HfFe6Ge6 (P6/mmm): theory against experiment

Volume
- calculated, PET-OMat-S (machine-learned potential): 13.72 Å³/atom
- calculated, PBE: 13.76 Å³/atom
- calculated, MACE-MPA-0 (machine-learned potential): 13.79 Å³/atom
- calculated, PBEsol: 13.06 Å³/atom
- calculated, r2SCAN: 13.81 Å³/atom
- expt.: 13.47 Å³/atom (diffraction)
- expt.: 13.48 Å³/atom (diffraction)

Lattice constant c
- calculated, PBE: 8.082 Å
- calculated, PBEsol: 7.951 Å
- expt.: 8.032 Å (X-ray diffraction)
- expt.: 8.015 Å (diffraction)
- expt.: 8.046 Å (powder X-ray diffraction)

Lattice constant a
- calculated, PBEsol: 4.965 Å
- calculated, PBE: 5.055 Å
- expt.: 5.059 Å (powder X-ray diffraction)